Simulation summary

Calculations on trigonal Te (P3_121, No. 152) with DFT-LDA yield a Voigt–Reuss–Hill shear modulus of 25.10 GPa, an E_VRH of 62.25 GPa, an elastic tensor component C11 of 59.66 GPa, an elastic tensor component C12 of 15.15 GPa, an elastic tensor component C13 of 35.79 GPa and an elastic tensor component C33 of 89.34 GPa. In experiments on Te (P3121), the shear modulus is 16.7 GPa (polycrystal, 298 K), the Young's modulus is 41 GPa, the C11 is 33 GPa (single crystal), the C12 is 8.45 GPa (single crystal), the C13 is 25.7 GPa (trigonal, single crystal, 298 K) and the C33 is 71 GPa (single crystal).

With DFT-LDA, we obtain for AlGa (P4/mmm) (at 6 GPa) an atomic volume of 15.1 Å³/atom.

Calculations on rhombohedral HfTaC2 (R-3m, No. 166) ((0001) in-plane biaxial strain of -1%) with DFT (PBE) yield a strain component in the direction normal to (0001) of 0.595 %.

With revPBE+D3(BJ), we obtain for orthorhombic ordered Sn1.5Ge2.5C (Imm2, No. 44) (+3% equibiaxial strain in (001), other strain components zero) (remark: doubtful: the k-mesh, or the interpolation on it, may be too coarse) a density of electronic states g(E) within roughly 0.2 eV on either side of the Fermi level of 0.186 states/eV per atom.